Simulation summary

## Ti4V3N7 [C2/m], uniaxially strained by +2% along [100]
r2SCAN results
calculated E_gap: 0.0 eV

## ZrMoC2 [P4/mmm], uniaxially strained by +1.5% along [001]
PBEsol results
volume per atom: 11 Å3/atom

## ZrCo6Ge3Si3 [P-6m2], uniaxially strained by +1.6% along [1-100]
r2SCAN results
average lateral strain: -0.313 %

## CoNiAl2 [P4/mmm], (001) in-plane biaxial strain of +2%
LDA results
net magnetic moment μ: 0.1 μB per atom

## ZrHfSe4 [P-4m2]
GW (G₀W₀@PBE) results
calculated E_gap: 0.8 eV

## tantala [Pbam]
SevenNet-l3i5+D3(BJ) (machine-learned potential) results
volume per atom: 17 Å3/atom
lab value: Ta2O5 (Pmmm): volume 12.73 Å³/atom (diffraction)

## HfNbCN [P2/m]
PBE results
DOS near E_F (about ±0.4 eV): 0.326 states/eV per atom

## HgMnSSe [Cm], +1.5% biaxial strain in the (001) plane
PBEsol results
lattice parameter along the a axis: 7.095 Å
cell length b: 4.192 Å
c lattice constant: 6.655 Å
ρ: 6.151 g/cm^3
average nearest-neighbor distance: 2.431 Å
shortest bond length from Mn to its first coordination sphere: 2.341 Å

## Al2Cu [P4/mmm]
LDA results
DOS near E_F (about ±0.2 eV): 0.300 states/eV per atom

## Sn2Si3Ge5 [C2], uniaxially strained by -2% along [100]
PET-OMat-S (machine-learned potential) results
energy relative to the unstrained structure: 2.906 meV per atom
axial stress under uniaxial loading (tensile positive): -1.848 GPa

## NaLaPb2O6 [I-42m]
BLYP results
formation enthalpy: -1.6 eV per atom

## copper tungsten sulfide, ultrathin sheet, biaxial in-plane strain ε = +1%
PBEsol results
lowest optical-branch frequency at the BZ center (negative for an imaginary mode): 92.59 cm^-1

## Fe4Co3Ni [P4/mmm], P4/mmm ordering, 33% unlike pairs
RPBE results
remark: doubtful: it includes the strain energy of another functional's geometry
ΔE relative to the Im-3m configuration: -1.771 meV per atom

## NiPd [P4/mmm], P4/mmm order with 22% unlike pairs
SCAN results
DOS near E_F (about ±0.4 eV): 1.117 states/eV per atom
spin polarisation of the electronic states near the Fermi level: -57.47 %
largest local magnetic moment (spin contribution): 0.867 μ_B

## SrSnSe3 [P63/mmc]
rSCAN results
DOS near E_F (about ±0.2 eV): 0.353 states/eV per atom

## lead(II) chloride [P42/mnm], lattice parameters set to CaCl2 values
HSE06@PBE results
calculated E_gap: 3.3 eV
lab value: PbCl2 (Pnma): band gap 4.86 eV (probably a direct gap, at an unstated temperature, from optical spectra, on microcrystals embedded in NaCl)

## LiCd5O3F5 [R3m]
PBEsol results
m_e*: 0.25 m_0

## tin monosulfide [F-43m]
LDA results
formation enthalpy: -0.2 eV per atom
lab value: SnS (Pnma): formation enthalpy -0.518 eV/atom (298 K)

## BiMn2ScO6 [R3]
r2SCAN results
net magnetic moment μ: 0.8 μB per atom

## TaVCN [R3m]
WC results
DOS near E_F (about ±0.2 eV): 0.428 states/eV per atom
Fermi velocity averaged over the Fermi surface: 4.662 10⁵ m/s

## rock-salt titanium carbide [Fm-3m], uniaxially strained by +1% along [001]
MEAM (force field) results
volume per atom: 11 Å3/atom
lab value: unstrained TiC (Fm-3m): volume 10.13 Å³/atom (diffraction)

## MoPt2-type VNi2, uniaxially strained by +1% along [100]
MEAM (force field) results
remark: doubtful: it relaxed to a cell whose proportions differ from the given one's by over 8%
energy relative to the unstrained structure: 0.756 meV per atom
axial stress under uniaxial loading (tensile positive): 1.920 GPa

## NbMoN2 [P3m1], 8 GPa
PBE results
lattice parameter along the a axis: 3.074 Å
c lattice constant: 5.985 Å
ρ: 7.351 g/cm^3
average nearest-neighbor distance: 1.953 Å
shortest bond length from N to its first coordination sphere: 1.936 Å
distance from nitrogen to the furthest atom in its first coordination sphere: 2.067 Å

## MgAg [P3m1]
LDA results
volume per atom: 18 Å3/atom
lab value: MgAg (Pm-3m): volume 17.64 Å³/atom (diffraction)